Computed values

compound & symmetry & case & method & remark & average volume per atom [A^3/atom] & experiment \\
\hline
Mn$_{2}$RuC$_{6}$N$_{6}$ & No. 162 & - & DFT (PBEsol) & not the ground state & 13.7 & - \\
Ba$_{2}$LaTaO$_{6}$ & No. 12 & -1% equibiaxial strain in (001) & PET-OMAD-S (machine-learned potential) & - & 16.0 & - \\
ordered In$_{0.25}$Ga$_{0.75}$P$_{0.5}$Sb$_{0.5}$ & No. 6 & - & HSE06 hybrid DFT & - & 25.7 & - \\
Zn2HfSnO6 & R3 & - & MACE-MPA-0 (machine-learned potential) & - & 11.9 & - \\
ordered Sc$_{0.25}$In$_{0.25}$Al$_{0.5}$N & No. 115 & +2.4% equibiaxial strain in (100) & PET-MAD-S 1.6 (machine-learned potential) & - & 13.0 & - \\
BeZn2PbTe4 & P-42m & - & DFT (PBEsol) & - & 30.3 & - \\
HgGa$_{2}$Se$_{2}$Te$_{2}$ & No. 5 & - & PET-OMat-S (machine-learned potential) & - & 30.5 & - \\
Al$_{3}$PAs$_{2}$ & No. 44 & under 4 GPa & DFT-LDA & - & 20.6 & - \\
TiMoSi$_{2}$ & No. 31 & - & r2SCAN meta-GGA & - & 14.4 & - \\
Sn$_{2}$Ge$_{3}$Se$_{6}$ & No. 5 & - & MACE-MPA-0 (machine-learned potential) & - & 26.1 & - \\
Cu2Ge2STe3 & R3m & - & r2SCAN+rVV10 & - & 21.1 & - \\
BaSrFeTaO6 & F-43m & - & HSE06 hybrid DFT & not the ground state & 12.9 & - \\
PtAg$_{2}$In & No. 119 & - & DFT (PBEsol) & doubtful: it relaxed to a cell whose proportions differ from the given one's by over 8% & 16.9 & - \\
RuCu$_{8}$ & No. 139 & - & r2SCAN meta-GGA & - & 11.8 & - \\
Pb$_{6}$SSe$_{5}$ & No. 12 & - & r2SCAN meta-GGA & - & 29.0 & - \\
W$_{3}$P & No. 223 & - & HSE06 hybrid DFT & - & 14.5 & - \\
MoPt$_{2}$Ni & No. 123 & - & HSE06 hybrid DFT & - & 14.2 & - \\
V3MoO6 & R3 & - & DFT (PBEsol) & - & 9.6 & - \\
Li$_{3}$InAl$_{2}$Te$_{6}$ & No. 82 & - & PET-MAD-S 1.6 (machine-learned potential) & - & 31.1 & - \\
Bi2Pd & I4/mmm & - & DFT (PBEsol) & - & 24.1 & volume = 24.46 Å³/atom (diffraction) \\
La$_{2}$PdZn & No. 38 & - & PET-OMAD-S (machine-learned potential) & doubtful: it relaxed to a cell whose proportions differ from the given one's by over 8% & 25.1 & - \\
TiGaTa2C4 & P2/m & - & PET-MAD-S 1.6 (machine-learned potential) & - & 10.8 & - \\
MnP-type NiSi & Pnma & +4.5% biaxial strain in the (001) plane & optB86b-vdW & - & 12.6 & unstrained NiSi (Pnma): volume = 12.15 Å³/atom (diffraction) \\
ordered Sn$_{0.4}$Si$_{0.6}$ & No. 12 & - & HSE06 hybrid DFT & - & 25.2 & - \\
KZnSO$_{4}$F & No. 15 & - & DFT (PBEsol) & - & 13.0 & - \\
Ca$_{3}$ZnO$_{4}$ & No. 139 & - & MACE-MPA-0 (machine-learned potential) & - & 13.1 & - \\
zinc-blende mercury telluride & - & -3% equibiaxial strain in (001) & Stillinger-Weber (force field) & - & 32.9 & unstrained HgTe (F-43m): volume = 34.01 Å³/atom (diffraction) \\
LuScGa4S8 & C2/m & - & DFT (PBEsol) & - & 20.2 & - \\
chromium diarsenide (CrAs$_{2}$) & No. 194 & - & r2SCAN meta-GGA & - & 17.2 & - \\
BaAlZn2Ga2 & P-3m1 & - & r2SCAN+SOC & - & 21.4 & - \\
Mn$_{4}$Fe & No. 87 & under 6 GPa & MACE-MPA-0 (machine-learned potential) & - & 10.6 & - \\
ordered LiBr$_{0.25}$Cl$_{0.75}$ & No. 38 & - & DFT (PBEsol) & - & 22.1 & - \\